Within r2SCAN, LiNbO2 (space group P63/mmc) (at 4.5 GPa) is found to have a hole effective mass (harmonic mean over directions) of 0.646 m_0.
Within PBEsol, Sn2MgO5 (space group Cmcm) (-1% [010] uniaxial strain) is found to have a CBM effective mass of 0.28 m_0.
Sc3GaH12 (space group R-3m) was studied in r2SCAN, where its CBM effective mass equals 1.11 m_0.
VAsCl (space group Amm2) (biaxially strained by -4.5% in the (100) plane) was studied in rVV10, where its DOS near EF (about ±0.4 eV) equals 0.593 states/eV per atom and its spin polarization near the Fermi level equals 2.05 %.
rock-salt thorium monosulfide was studied in MS2, where its theoretical electronic band gap equals 0.00 eV. Experiment gives it a band gap of 0 eV (a metal, no gap).
Within PBEsol+D3(BJ), BiSbSTe2 (space group R3m) is found to have a volume of 27.7 Å³ per atom.
SnCsIBr2 (space group P4/mmm) (-2% [110] uniaxial strain) was studied in r2SCAN, where its E_strained − E_unstrained equals 1.343 meV per atom and its uniaxial tensile stress (negative in compression) equals -0.484 GPa.
Within MACE-MPA-0 (machine-learned potential), Re3Mo (space group I4/mmm) is found to have an enthalpy of formation of 0.14 eV atom⁻¹.
Ge3Br2I4 (space group P-3m1) (biaxially strained by -1% in the (0001) plane) was studied in LDA, where its E_strained − E_unstrained equals 1.124 meV per atom and its half-trace of the in-plane stress tensor (compression negative) equals -0.550 GPa.
Within rVV10, ordered MoS0.75Te1.25 (space group Cm) (-1.2% [010] uniaxial strain) is found to have a CBM effective mass of 0.64 m_0.
ordered AgCl0.5Br0.5 (space group R-3m) was studied in GFN1-xTB (tight binding), where its bulk modulus B0 equals 57 GPa.
aluminium fluoride (AlF3) (space group Pm-3m) (geometry optimized from trigonal R32) was studied in r2SCAN, where its volume equals 11.8 Å³ per atom. In experiments on AlF3 (R-3c), the volume is 10.92 Å³/atom (diffraction).
Al2Tl (space group P-3m1) was studied in LDA, where its DOS near EF (about ±0.2 eV) equals 0.448 states/eV per atom and its mean Fermi speed equals 11.41 10⁵ m/s.
Within GFN1-xTB (tight binding), GeSi5N8 (space group Pm) (-1.5% biaxial strain in the (001) plane) is found to have a hole effective mass (harmonic mean over directions) of 1.893 m_0, an E_strained − E_unstrained of 5.309 meV per atom and a half-trace of the in-plane stress tensor (compression negative) of -4.957 GPa.
Within PBEsol, C7Si5 (space group C2) is found to have an enthalpy of formation of 0.30 eV atom⁻¹.
GePbCSn (space group P3m1) was studied in PET-OMAD-S (machine-learned potential), where its volume equals 22.1 Å³ per atom.
Within r2SCAN+D3(BJ), bismuth(III) sulfide (Bi2S3) (space group R-3m) (biaxially strained by -1.5% in the (0001) plane) is found to have a theoretical electronic band gap of 1.11 eV. Experimentally, unstrained Bi2S3 (orthorhombic, Pnma) has a band gap of 1.3 eV.
ordered InP0.25Sb0.75 (space group Pmm2) was studied in PET-MAD-S 1.6 (machine-learned potential), where its enthalpy of formation equals -0.24 eV atom⁻¹.
In3P2As (space group P3m1) (biaxially strained by -1.5% in the (0001) plane) was studied in GFN1-xTB (tight binding), where its volume equals 26.6 Å³ per atom.
Within PBEsol, ordered NiGe0.25Si0.75 (space group Amm2) is found to have a volume of 11.7 Å³ per atom.
Within r2SCAN, Zn2CdMgO4 (space group Pm) (+2% [001] uniaxial strain) is found to have a theoretical electronic band gap of 1.18 eV.
La2RuAlO6 (space group P4/mmm) was studied in PBE, where its DOS near EF (about ±0.2 eV) equals 0.291 states/eV per atom and its spin polarization near the Fermi level equals -24.19 %.
Within PBE, rock-salt hafnium monocarbide (space group Fm-3m) is found to have a DOS near EF (about ±0.2 eV) of 0.140 states/eV per atom, a polycrystalline shear modulus in the Voigt-Reuss-Hill approximation of 183.2 GPa, an E_Hill of 438.4 GPa, a C11 of 514.3 GPa, a C12 of 103.7 GPa and a C44 of 169.8 GPa. Measurements on it find a shear modulus of 193 GPa (300 K), a Young's modulus of 410 GPa (ceramic), a C11 of 500 GPa (B1 NaCl, 298 K), a C12 of 114 GPa (B1 NaCl, 298 K) and a C44 of 180 GPa.
Within revPBE, Sr3GeSe4 (space group Pm-3m) is found to have a C44 of 19.00 GPa, a ν_VRH of 0.240, a polycrystalline P-wave velocity of 4.052 km s⁻¹, a polycrystalline shear wave velocity of 2.369 km s⁻¹ and a Debye temperature derived from elastic moduli of 250.6 K.